crystal	symmetry	case	functional	remark	result	expt.
Hf2N(11-20)	P-3m1	14.4 Å thin film	DFT (PBEsol)	-	D(E) averaged from about 0.2 eV below to about 0.2 eV above EF 0.723 states/eV per atom	-
WSTe	Pm	-	optB88-vdW	-	computed minimum direct band gap 1.049 eV	-
Mn5Fe3	Cmmm	point defect N_{i}×, supercell of 32 atoms, under manganese-rich conditions	PET-OMat-S (machine-learned potential)	-	ΔEf -0.71 eV	-
KNa2Sb(110)	Fm-3m	13.6 Å thin film	HISS	-	computed minimum direct band gap 1.142 eV	KNa2Sb (cubic, Fm-3m): band gap = 1.0 eV (p-type photocathode)
Ag4Al3(100)	Immm	4.6 Å thin film	r2SCAN meta-GGA	-	average nearest-neighbor distance ⟨dNN⟩ 2.739 Å; distance between the top and bottom atomic planes of the slab 3.034 Å; smallest interatomic separation 2.694 Å	-
ZrNb2N(100)	P4/nmm	6.6 Å thin film	r2SCAN+SOC	-	D(E) averaged from about 0.2 eV below to about 0.2 eV above EF 0.895 states/eV per atom	-
LiAlSe2	I-42d	point defect V_{Se}×, 32-atom supercell, referenced to the pure elements	DFT-LDA	doubtful: it includes the strain energy of another functional's geometry	ΔEf 3.32 eV	-
Bi2FeAlO6	R-3	-	DFT-LDA	not the ground state	largest atomic spin magnetic moment 4.106 Bohr magnetons	-
Ba2ThS6	P42/nmc	(100) surface, 5.5 Å film	r2SCAN meta-GGA	-	computed minimum direct band gap 2.382 eV	bulk Ba2ThS6 (P42/nmc): band gap = 2.46 eV (optical measurement)
CdZn2Se2Te	Cm	neutral Se vacancy (next to 1 Cd and 3 Zn), 36-atom cell, from the pure elements	r2SCAN meta-GGA	-	ΔEf 3.42 eV	-
NbSi3C4	Pm	point defect C_{Si}× (site 1 of 6), 32-atom supercell, referenced to the pure elements	DFT (PBEsol)	-	ΔEf 4.55 eV	-
MgZnS2	P-4m2	neutral He interstitial, under +1.5% of biaxial strain in the (001) plane, 32-atom cell, from the pure elements	HSE06 hybrid DFT	doubtful: it includes the strain energy of another functional's geometry	ΔEf 0.70 eV	-
NbAs2	C2/m	point defect Bi_{As} (8-fold site), substitution level 1/24	rev-vdW-DF2	doubtful: it includes the strain energy of another functional's geometry	substitution energy E_sub 1.59 eV	-
MgHfO3	R-3	(10-11) surface, 8.7 Å film	HSEsol	-	computed minimum direct band gap 5.313 eV	-
GaAlS2Se	Cm	-	r2SCAN+rVV10	doubtful	electron effective mass 0.26 mₑ	-
PdCuZn2	P4/mmm	neutral Pd vacancy, 32-atom cell	HSE06 hybrid DFT	-	D(E) averaged from about 0.4 eV below to about 0.4 eV above EF 0.257 states/eV per atom	-
RbFeS2	Immm	point defect Mg_{Fe}, substitution level 1/8	HSE06 hybrid DFT	-	computed max. energy gap near EF 1.560 eV; computed highest occupied to lowest unoccupied eigenvalue gap 0.375 eV; total magnetization of the cell 4 Bohr magnetons; largest atomic spin magnetic moment 3.700 Bohr magnetons	-
Ti3Ir2NiAl3	P-62m	point defect Si_{Al}, substitution level 1/9	r2SCAN meta-GGA	-	cell length a 7.090 Å; cell parameter along the c axis 3.019 Å; average distance from the dopant site to its 2 nearest neighbors 2.312 Å; ΔV_atom/V_atom -0.709 %	-
Ga4S3Te3	Cm	-	r2SCAN+D3(BJ)	-	D(E) averaged from about 0.2 eV below to about 0.2 eV above EF 0.181 states/eV per atom	-
Ca6Ag16N	Im-3m	-	DFT (PBEsol)	-	D(E) averaged from about 0.4 eV below to about 0.4 eV above EF 0.370 states/eV per atom	-
LaPt2Zn4	P4_2/mnm	-	r2SCAN+SOC	-	D(E) averaged from about 0.4 eV below to about 0.4 eV above EF 0.366 states/eV per atom	-
K5PtAuO2	P4/mmm	point defect H_{i}×, 36-atom supercell, referenced to the pure elements	DFT (PBEsol)	-	ΔEf 0.00 eV	-
TaNb2W8	C2/m	(001) surface, 6.9 Å film	DFT (PBEsol)	-	D(E) averaged from about 0.2 eV below to about 0.2 eV above EF 0.922 states/eV per atom	-
Heusler MnCo2Ge	-	point defect Fe_{Ge}, substitution level 1/8	r2SCAN meta-GGA	-	D(E) averaged from about 0.4 eV below to about 0.4 eV above EF 0.388 states/eV per atom; spin polarization near the Fermi level 55.07 %; total magnetization of the cell 44.03 Bohr magnetons; largest atomic spin magnetic moment 3.232 Bohr magnetons	-
RaSnF6(11-20)	R-3	11.3 Å thin film	DFT (PBEsol)	-	surface energy γ 0.21 J m-2	-
CoTeMoO6	P2_12_12	-	r2SCAN+rVV10	not the ground state	reciprocal of the direction-averaged inverse hole effective mass 5.899 mₑ; largest atomic spin magnetic moment 2.646 Bohr magnetons	ordered moment = 3.59 μB (for Co, 2 K, powder neutron diffraction)
YCu2Zn	Pnma	(100) surface, 3.4 Å film	DFT-LDA	-	vacuum work function 3.53 eV	-
BaAu2In	R-3m	point defect Sr_{Ba}, substitution level 1/8	optB88-vdW	doubtful: it includes the strain energy of another functional's geometry	substitution energy E_sub 0.07 eV	-
YRh4Ga2Al(10-10)	R-3m	6.2 Å thin film	MACE-MPA-0 (machine-learned potential)	-	surface energy γ 1.57 J m-2	-
La2Pd2Cu	C2/m	point defect Zn_{Cu}, substitution level 1/6	r2SCAN meta-GGA	-	D(E) averaged from about 0.4 eV below to about 0.4 eV above EF 0.711 states/eV per atom	-
Ca2PdH4	I4/mmm	point defect V_{Ca}×, 35-atom supercell, referenced to the pure elements	r2SCAN meta-GGA	-	ΔEf 5.92 eV	-
Hf4Fe4Ir2Rh2Al3In	Fmm2	-	DFT (PBEsol)	-	D(E) averaged from about 0.4 eV below to about 0.4 eV above EF 0.307 states/eV per atom; mixing energy relative to Hf2Fe2IrRhAl2 and Hf2Fe2IrRhIn2 in the P-4m2 structure 4.221 meV atom⁻¹	-